Calculated properties

compound	space group	system	method	result	experimental value
ordered Cs₀.₄Li₀.₆I	No. 12	-	PBEsol	lattice constant a 16.51 Å; lattice constant b 4.652 Å; lattice constant c 10.74 Å; density 4.102 g/cm³; mean distance to the nearest neighbour 2.957 Å; β of the conventional cell 115.2 °	a = 16.668, b = 4.721, c = 10.987 Å (on the paper's own axes)
Ti₃MoC₃N	No. 160	-	r2SCAN	lattice constant a 3.043 Å; lattice constant c 29.92 Å; density 6.013 g/cm³; mean distance to the nearest neighbour 2.144 Å	-
Fe₂Co₃Ge	No. 164	-	r2SCAN	lattice constant a 4.029 Å; lattice constant c 4.953 Å; density 8.613 g/cm³; mean distance to the nearest neighbour 2.461 Å	-
Nb4Ni	Fmmm	-	r2SCAN	lattice constant a 3.421 Å; lattice constant b 4.312 Å; lattice constant c 22.32 Å; density 8.680 g/cm³; mean distance to the nearest neighbour 2.652 Å	-
B2 VRu	No. 221	+1.5% [111] uniaxial strain	r2SCAN	lattice constant a 2.992 Å; density 9.431 g/cm³; mean distance to the nearest neighbour 2.579 Å; shortest distance from Ru to its first shell of neighbours 2.579 Å; longest distance from Ru to its first shell of neighbours 2.625 Å; mean transverse strain -0.491 %	unstrained VRu (Pm-3m): a = 3 Å (diffraction)
CaAl₂Te₄	No. 66	-	r2SCAN	lattice constant a 6.756 Å; lattice constant b 11.55 Å; lattice constant c 11.56 Å; density 4.451 g/cm³; mean distance to the nearest neighbour 2.738 Å; mean distance from Al to its 4 nearest neighbours 2.635 Å	-
Hf₂TiZr₆Ag₃	No. 65	under biaxial strain of +1.5% in the (001) plane	r2SCAN	lattice constant a 4.521 Å; lattice constant b 13.58 Å; lattice constant c 8.275 Å; density 8.339 g/cm³; mean distance to the nearest neighbour 3.039 Å; shortest distance from Ti to its first shell of neighbours 3.085 Å	-
CdGaSbSe	No. 160	-	HSE06	lattice constant a 4.335 Å; lattice constant c 21.35 Å; density 5.490 g/cm³; mean distance to the nearest neighbour 2.569 Å; shortest distance from Sb to its first shell of neighbours 2.645 Å; longest distance from Sb to its first shell of neighbours 2.797 Å	-
GaAsS4	I-4	-	r2SCAN	lattice constant a 5.668 Å; lattice constant c 9.056 Å; density 3.115 g/cm³; mean distance to the nearest neighbour 2.200 Å; shortest distance from As to its first shell of neighbours 2.183 Å; longest distance from As to its first shell of neighbours 2.183 Å	-
TaRuNiCu	No. 47	-	r2SCAN	lattice constant a 3.501 Å; lattice constant b 3.789 Å; lattice constant c 3.974 Å; density 12.73 g/cm³; mean distance to the nearest neighbour 2.579 Å	-
TiSiC2	R3m	-0.5% uniaxial strain along [0001]	r2SCAN	lattice constant a 3.187 Å; lattice constant c 15.95 Å; density 3.550 g/cm³; mean distance to the nearest neighbour 1.927 Å; shortest distance from C to its first shell of neighbours 1.892 Å; longest distance from C to its first shell of neighbours 2.075 Å	-
As₄S₃O	No. 1	under biaxial strain of -1.5% in the (001) plane	r²SCAN+D3(BJ)	lattice constant a 5.417 Å; lattice constant b 5.437 Å; lattice constant c 6.636 Å; density 3.906 g/cm³; mean distance to the nearest neighbour 2.100 Å; shortest distance from S to its first shell of neighbours 2.239 Å	-
FeCoNi₄	No. 25	-	r2SCAN	lattice constant a 2.469 Å; lattice constant b 3.530 Å; lattice constant c 7.414 Å; density 8.982 g/cm³; mean distance to the nearest neighbour 2.454 Å; mean distance from Fe to its 12 nearest neighbours 2.489 Å	-
Ga₅P₂As₂Sb	No. 119	-	r2SCAN	lattice constant a 4.015 Å; lattice constant c 28.32 Å; density 4.963 g/cm³; mean distance to the nearest neighbour 2.439 Å	-
HfPtZn	No. 11	-	r2SCAN	lattice constant a 4.325 Å; lattice constant b 5.230 Å; lattice constant c 5.008 Å; density 14.26 g/cm³; mean distance to the nearest neighbour 2.691 Å; mean distance from Zn to its 12 nearest neighbours 2.878 Å	-
Sc₂GaN₃	No. 164	under biaxial strain of -1% in the (0001) plane	r2SCAN	lattice constant a 3.112 Å; lattice constant c 7.590 Å; density 5.261 g/cm³; mean distance to the nearest neighbour 2.185 Å; shortest distance from N to its first shell of neighbours 2.152 Å; longest distance from N to its first shell of neighbours 2.229 Å	-
SrCuO₂	No. 63	under biaxial strain of -2% in the (010) plane	r2SCAN	lattice constant a 3.525 Å; lattice constant b 16.34 Å; lattice constant c 3.853 Å; density 5.482 g/cm³; mean distance to the nearest neighbour 2.055 Å; shortest distance from O to its first shell of neighbours 1.898 Å	SrCuO2 (orthorhombic, zigzag Cu-O chains, Cmcm): a = 3.574, b = 16.332, c = 3.911 Å (powder X-ray diffraction, on the paper's own axes); unstrained SrCuO2 (Cmcm): density = 5.32 g/cm³ (single crystal, X-ray density)
Sc₂HfPt₃	No. 71	-	r2SCAN	lattice constant a 3.423 Å; lattice constant b 4.333 Å; lattice constant c 15.05 Å; density 12.70 g/cm³; mean distance to the nearest neighbour 2.735 Å	-
ordered AlP₀.₄As₀.₆	No. 8	pressure: 6 GPa	HSE06	lattice constant a 12.85 Å; lattice constant b 3.875 Å; lattice constant c 9.489 Å; density 3.406 g/cm³; mean distance to the nearest neighbour 2.349 Å; mean distance from the Al site to its 4 nearest neighbours 2.373 Å	-
BaCuSn₃	No. 107	-	r2SCAN	lattice constant a 4.945 Å; lattice constant c 11.01 Å; density 6.870 g/cm³; mean distance to the nearest neighbour 2.862 Å	-
GaAl₂Sb₃	No. 119	-	r2SCAN	lattice constant a 4.366 Å; lattice constant c 18.47 Å; density 4.613 g/cm³; mean distance to the nearest neighbour 2.669 Å; shortest distance from Sb to its first shell of neighbours 2.665 Å; longest distance from Sb to its first shell of neighbours 2.676 Å	-
Mg3ZnO4	Pmm2	-1.5% biaxial strain in the (001) plane	r2SCAN	lattice constant a 3.427 Å; lattice constant b 4.156 Å; lattice constant c 6.123 Å; density 3.852 g/cm³; mean distance to the nearest neighbour 2.005 Å; shortest distance from Mg to its first shell of neighbours 1.993 Å	-
Cu₂Hg₂Sc₂TeS₅	No. 1	-	HSE06	lattice constant a 7.022 Å; lattice constant b 7.011 Å; lattice constant c 7.102 Å; density 5.199 g/cm³; mean distance to the nearest neighbour 2.416 Å	-
ZrTa₂AlC₂	No. 186	-	r2SCAN	lattice constant a 3.183 Å; lattice constant c 19.24 Å; density 9.913 g/cm³; mean distance to the nearest neighbour 2.325 Å	-